crystal; space group; functional; remark; result; lab value
orthorhombic ScInN2; Pna2_1; HSE06; -; "calculated minimum direct band gap 3.38 eV; calculated density 5.25 g cm⁻³; energy relative to the most stable decomposition products 183 meV/atom"; -
rhombohedral YBi3Se6; R-3; HSE06; -; "calculated minimum direct band gap 1.92 eV; calculated SOC-corrected band gap 1.31 eV"; -
trigonal Cu2GaAlO4; P-3m1; HSE06; -; "calculated minimum direct band gap 3.90 eV; calculated SOC-corrected band gap 2.86 eV"; CuAl0.5Ga0.5O2 (alloy, R-3m): band gap = 2.84 eV (optical absorption)
monoclinic Ag2ZnSiSe2S2; C2; HSE06; -; "calculated minimum direct band gap 1.95 eV; calculated density 4.87 g cm⁻³; energy relative to the most stable decomposition products 51 meV/atom"; -
monoclinic Al4GeO8; C2/m; PBE0; -; "calculated minimum direct band gap 6.81 eV; calculated density 4.00 g cm⁻³"; Al4GeO8 (phase not stated): density = 3.63 g/cm³
rhombohedral HgGa4Sb4Te; R3m; HSE06; -; calculated minimum direct band gap 0.47 eV; -
hexagonal Ba2Mn2Sb2O; P6_3/mmc; HSE06; -; calculated minimum direct band gap 1.61 eV; -
Li5InS4; P21/m; HSE06; -; calculated minimum direct band gap 3.53 eV; -
bunsenite (nickel oxide); -; r2SCANh; -; "calculated minimum direct band gap 4.38 eV; calculated density 6.88 g cm⁻³; energy relative to the most stable decomposition products -117 meV/atom"; "density = 6.8 g/cm³ (NaCl type, pycnometry); NiO (R-3m): band gap = 4.0 eV (powder, O K-edge x-ray emission and absorption)"
monoclinic Ca3Al2P4; C2/c; HSE06; -; calculated minimum direct band gap 1.92 eV; -
orthorhombic Li2CdSnSe4; Pmn2_1; HSE06; -; calculated minimum direct band gap 2.31 eV; Li2CdSnSe4 (Pna21): band gap = 2.2 eV (powder, diffuse reflectance)
trigonal SrIr2P2; P3_221; HSE06; -; calculated minimum direct band gap 0.64 eV; -
tetragonal Ga4GeSb2Se; I-42m; HSE06; -; calculated minimum direct band gap 0.71 eV; -
monoclinic iron arsenic sulfide; P2_1/c; HSE06; -; calculated minimum direct band gap 1.66 eV; band gap = 0.78 eV
Sr3As4; Fdd2; HSE06; -; "calculated minimum direct band gap 1.42 eV; calculated SOC-corrected band gap 1.15 eV"; -
orthorhombic silicon monoselenide; Pmna; HSE06; -; calculated minimum direct band gap 1.13 eV; -
ZnSc2O4; Fd-3m; HSE06; -; calculated minimum direct band gap 4.90 eV; -
Au3Ta7O19; P63/m; HSE06; -; "calculated minimum direct band gap 2.51 eV; calculated SOC-corrected band gap 1.91 eV"; -
monoclinic calcium metagermanate; C2/c; HSE06; -; calculated minimum direct band gap 5.07 eV; -
monoclinic Li2Fe3F8; C2/m; HSE06; -; "calculated minimum direct band gap 3.83 eV; calculated density 3.52 g cm⁻³; energy relative to the most stable decomposition products 72 meV/atom"; -
triclinic lithium samarium molybdate; P1; HSE06; 4f levels left out; "calculated minimum direct band gap 4.93 eV; calculated SOC-corrected band gap 4.89 eV"; -
tetragonal CaGa2Te4; I422; r2SCAN; -; calculated minimum direct band gap 0.75 eV; -
chalcopyrite magnesium germanium arsenide; -; vdW-DF-cx; -; calculated minimum direct band gap 0.71 eV; -
Bi2TeO6; Cmce; HSE06; -; calculated minimum direct band gap 2.86 eV; -